Simulation summary

L12 MnNi$_3$ (Pm-3m, cubic), -0.75% biaxial strain in the (001) plane / SevenNet-l3i5 (machine-learned potential) / cell volume per atom: 11.2 Å3/atom [measured: unstrained MnNi3 (Pm-3m): volume 11.60 Å³/atom (diffraction)]
hafnium niobium titanium oxide (HfNbTi$_2$O$_8$) (P2, monoclinic) / GGA-PBEsol / cell volume per atom: 12.4 Å3/atom
calcium magnesium copper sulfide (CaMgCuS$_3$) (P-6, hexagonal) / GGA-PBEsol / cell volume per atom: 20.4 Å3/atom
barium strontium zirconium oxide (BaSrZr$_2$O$_6$) (P4/mmm, tetragonal) / GGA-PBE / cell volume per atom: 14.8 Å3/atom
gamma-GeTe, -1% biaxial strain in the (001) plane / r2SCAN+rVV10 / cell volume per atom: 26.4 Å3/atom [measured: unstrained GeTe (Fm-3m): volume 27.27 Å³/atom (diffraction)]
ordered Hf$_{0.25}$Ti$_{0.75}$O$_2$ (Cmmm, orthorhombic), -1% uniaxial strain along [100] / GFN1-xTB (tight binding) / cell volume per atom: 9.6 Å3/atom
tantalum niobium vanadium nitride (Ta$_2$Nb$_5$VN$_8$) (P3m1, trigonal), at 12 GPa / PET-MAD-S 1.6 (machine-learned potential) / cell volume per atom: 12.1 Å3/atom
tantalum niobium molybdenum carbide (Ta$_2$Nb$_2$MoC$_5$) (R-3m, rhombohedral) / r2SCAN+rVV10 / cell volume per atom: 11.0 Å3/atom
Mg3SiSe (P3m1) / GGA-PBEsol / cell volume per atom: 21.1 Å3/atom
intermetallic NbOs$_2$Al (Fm-3m, cubic) / r2SCAN+rVV10 / cell volume per atom: 14.9 Å3/atom
CoAg3 (P-6m2) / MACE-MPA-0 (machine-learned potential) / cell volume per atom: 16.4 Å3/atom
tantalum niobium nitride (Ta$_2$NbN$_3$) (P-6m2, hexagonal) / GGA-PBE / cell volume per atom: 10.9 Å3/atom
scandium gallium oxide (Sc$_3$GaO$_6$) (R3, rhombohedral), at 4 GPa / PET-OMat-S (machine-learned potential) / cell volume per atom: 11.2 Å3/atom
cadmium tin oxide (CdSnO$_2$) (P4/nmm, tetragonal) / DFT-LDA / cell volume per atom: 19.0 Å3/atom
mohite (Cu$_2$S$_3$Sn) / DFT-LDA / cell volume per atom: 18.9 Å3/atom [measured: volume 20.11 Å³/atom (diffraction)]
ordered Ge$_{0.75}$Si$_{0.25}$O$_2$ (P2/m, monoclinic) / PET-MAD-S 1.6+D3(BJ) (machine-learned potential) / cell volume per atom: 8.9 Å3/atom
intermetallic Fe$_2$Co$_3$Ag$_3$ (P4mm, tetragonal) / GGA-PBE / cell volume per atom: 13.9 Å3/atom
zirconium niobium carbide (Zr$_3$Nb$_2$C$_5$) (I4/mmm, tetragonal), at 20 GPa / PET-MAD-S 1.6 (machine-learned potential) / cell volume per atom: 11.4 Å3/atom
Dion–Jacobson layered perovskite CsLaNb$_2$O$_7$ / PET-MAD-S 1.6 (machine-learned potential) / cell volume per atom: 15.7 Å3/atom [measured: volume 15.49 Å³/atom (296 K, diffraction)]
NiSi2 (I4/mcm), +2.4% biaxial strain in the (001) plane / GGA-PBEsol / cell volume per atom: 12.7 Å3/atom [measured: unstrained NiSi2 (Fm-3m): volume 13.17 Å³/atom (diffraction)]
Li2RhAl (F-43m), +2.4% uniaxial strain along [110] / GGA-PBEsol / cell volume per atom: 13.2 Å3/atom [measured: unstrained Li2RhAl (F-43m): volume 13.57 Å³/atom (diffraction)]
manganese sulfide (MnS) (Cmc2$_1$, orthorhombic), +1.5% uniaxial strain along [100] / PET-OMat-S+D3(BJ) (machine-learned potential) / cell volume per atom: 21.7 Å3/atom [measured: unstrained MnS (F-43m): volume 21.95 Å³/atom (diffraction)]
lanthanum fluoride (LaF$_3$) (Pnma, orthorhombic), +1% uniaxial strain along [100] / r2SCAN+D3(BJ) / cell volume per atom: 14.2 Å3/atom [measured: unstrained LaF3 (P-3c1): volume 13.74 Å³/atom (diffraction)]
indium gallium zinc oxide (InGaZnO$_4$) (R3m, rhombohedral) / CHGNet 0.3.0 (machine-learned potential) / cell volume per atom: 12.2 Å3/atom
zirconium titanium tungsten silicide (ZrTiWSi$_6$) (P2, monoclinic), -1.5% biaxial strain in the (001) plane / r²SCAN / cell volume per atom: 14.2 Å3/atom
ordered Ge$_{0.5}$Si$_{0.5}$O$_2$ (Cmmm, orthorhombic) / GGA-PBEsol / cell volume per atom: 8.7 Å3/atom
8H-SZn, at 4 GPa / Stillinger-Weber (force field) / cell volume per atom: 19.0 Å3/atom [measured: SZn (8-layer polytype, P63mc) at ambient pressure: volume 19.71 Å³/atom (diffraction)]
ordered Ta$_{0.5}$Nb$_{0.5}$N (C2, monoclinic), -1.2% uniaxial strain along [100] / revTPSS / cell volume per atom: 10.8 Å3/atom
As$_2$Cl$_2$Na$_3$Sb (Fmm2, orthorhombic), at 3 GPa / GGA-PBEsol / cell volume per atom: 21.5 Å3/atom
half-Heusler NiSiTi / revPBE / cell volume per atom: 14.7 Å3/atom [measured: NiSiTi (Pnma): volume 13.19 Å³/atom (diffraction)]
Li$_2$O$_3$Si (Cmc2$_1$, orthorhombic), -3.6% biaxial strain in the (001) plane / GGA-PBEsol / cell volume per atom: 9.3 Å3/atom [measured: unstrained Li2O3Si (Cmc21): volume 9.84 Å³/atom (diffraction)]
vanadium cobalt silicide (VCoSi) (Pnma, orthorhombic), -3% biaxial strain in the (100) plane / GGA-PBE / cell volume per atom: 11.7 Å3/atom [measured: unstrained VCoSi (Pnma): volume 12.23 Å³/atom (293 K, diffraction)]